DFT results

Q: What does DD-r2SCANH give for Al2O3 (P63/mmc, No. 194) (12 GPa)?
A: The calculated smallest direct gap is 8.536 eV.
In experiments on Al2O3 (R-3c) at ambient pressure, the band gap is 8.8 eV.